Calculated properties

crystal, symmetry, system, functional, result, lab value
ordered In0.25Ga0.25Al0.5P, P3m1, -1.5% equibiaxial strain in (0001), PBE0, calculated VBM–CBM gap 2.65 eV, -
Zr3Si3N8, Imm2, -, DFT (PBE), harmonic mean of the directional hole effective masses 0.654 m_0, -
CaSrTi2O6, Pmm2, -, DFT (PBE), longest Ca–X distance (X = first-shell neighbor) 2.437 angstrom, -
Ga4P, P-43m, -, rSCAN, electronic density of states near the Fermi level (within about 0.2 eV) 0.342 states/eV per atom, -
CsH2PO4, P21/m, +1.5% biaxial strain in the (001) plane, DFT (PBE), electron band mass 0.49 m_0, -
YAlN2, P-6m2, -, DFT-LDA, electron band mass 0.16 m_0, -
GeSi2N4, Pm, -3% uniaxial strain parallel to [010], DFT (PBEsol), unit cell dimension a 7.788 angstrom; b lattice parameter 2.877 angstrom; unit cell dimension c 7.811 angstrom; ρ_calc 4.037 g/cm3; average distance from each atom to its closest neighbor 1.739 angstrom; smallest first-neighbour distance of silicon 1.719 angstrom, -
Hf3N2, R3m, -, DFT (PBE), volume per atom 14.0 Å³/atom, -
MgGeO2, C2/m, P = 3 GPa, rev-vdW-DF2, calculated VBM–CBM gap 2.19 eV, -
Ga2AlAs2Sb, Imm2, -1.5% uniaxial strain parallel to [100], DFT-LDA, "E_strain 1.883 meV/atom; σ (uniaxial, tension positive) -1.629 GPa", -
ZrGeO4, Cmmm, -, DFT (PBEsol), shear sound speed (polycrystalline) 4.395 km s⁻¹; θ_D from elastic constants 654.1 K, -
tetragonal Ni3Ta, -, -, PET-OMat-S (machine-learned potential), volume per atom 12.3 Å³/atom, volume = 12.26 Å³/atom (diffraction)